Simulation summary

Task: estimate the HISS result for minium (red lead).
Answer: calculated largest spacing between adjacent energy levels near the Fermi level 2.683 eV and calculated energy gap between occupied and unoccupied states 2.683 eV
Experimentally, Pb3O4 (P42/mbc) has a band gap of 2.1 eV (powder, optical).